Computed values

[GGA-PBEsol] CuCrO2 [No. 12], P = 5 GPa: net magnetic moment μ = 0.00 Bohr magnetons per atom
[GGA-PBEsol] NiFe [Fmmm], +1% uniaxial strain along [100]: net magnetic moment μ = 1.57 Bohr magnetons per atom [measured: unstrained NiFe (alloy, Fm-3m): saturation moment per atom 1.64 μB (magnetic induction)]